First-principles data

Formula & Symmetry & Method & Compression modulus [GPa] & lab value \\
\hline
BaV2O6·H2O & No. 19 & r²SCAN+D4, Reuss's bound, as under hydrostatic pressure & 31 & - \\
Cr3Si (trichromium silicide) & No. 223 & revPBE & 238 & - \\
B2 TiFe & - & r²SCAN+D3 & 213 & - \\
hexagonal cadmium sulfide & - & HSE06+D3 & 66 & bulk modulus = 62.7 GPa (wurtzite) \\
antifluorite sodium sulfide & - & revTPSS & 28 & bulk modulus = 49.4 GPa (antifluorite, isothermal, literature value used as model input) \\
BaTiSi3O9 & No. 188 & B3LYP & 115 & bulk modulus = 117.9 GPa (benitoite, low-pressure hexagonal, single crystal, single-crystal X-ray diffraction compression) \\
hexagonal rhenium diboride & No. 194 & revPBE+D3 & 361 & bulk modulus = 360 GPa (hexagonal ReB2, synchrotron powder XRD in diamond anvil cell) \\
ZrB12 (zirconium dodecaboride) & No. 225 & DFT-PBEsol & 241 & bulk modulus = 234 GPa (from elastic constants measured at low temperature) \\
gamma-TiAl & P4/mmm & LAK & 117 & TiAl (γ, P4/mmm): bulk modulus = 111 GPa \\
Ti2GaN & No. 194 & DFT-HSE06 & 179 & bulk modulus = 189 GPa (anvil cell compression) \\
CsCl-type thallium chloride & - & r²SCAN0 & 28 & bulk modulus = 23.8 GPa \\
rock-salt strontium oxide & - & PET-MAD, Reuss's bound at 300 K, on a structure that the potential relaxed and DFT didn't & 88 & bulk modulus = 91 GPa (halite, 298 K, isothermal) \\
Ti3AlC2 & P63/mmc & r²SCAN+D3 & 175 & bulk modulus = 165 GPa (sound velocities) \\
Zr2SnC MAX phase & P63/mmc & BLYP & 115 & - \\
chalcopyrite cadmium germanium arsenide & No. 122 & MS2 & 62 & bulk modulus = 69.9 GPa (from the measured elastic constants of Hailing et al. 1982) \\
cubanite (CuFe2S3) & Pnma & r²SCAN, Reuss's bound at 300 K & 68 & bulk modulus = 55 GPa (orthorhombic cubanite, single crystal, 300 K, single-crystal XRD compression) \\
CeRhAs & Pnma & LDA, Reuss's bound, as under hydrostatic pressure & 81 & bulk modulus = 70 GPa (250 K, synchrotron powder XRD in a diamond anvil cell to 2.5 GPa) \\
K2Hg(CN)4 & Fd-3m & rVV10 & 19 & - \\
UO2 (uranium dioxide) & No. 225 & DFT (LDA) & 237 & bulk modulus = 207 GPa (uraninite, isothermal, static compression) \\
RbTiO(PO4) (rubidium titanyl phosphate) & No. 33 & DFT-r2SCAN & 90 & - \\
L12 NbRh3 & - & PBE0 & 290 & - \\
B20 cobalt monosilicide & - & vdW-DF-cx & 234 & bulk modulus = 207 GPa \\
PtAs2 (platinum diarsenide) & No. 205 & BLYP & 108 & bulk modulus = 224 GPa (cubic pyrite, powder, synchrotron X-ray diffraction in diamond anvil cell) \\
bcc niobium & - & vdW-DF-cx & 183 & bulk modulus = 170.2 GPa (bcc) \\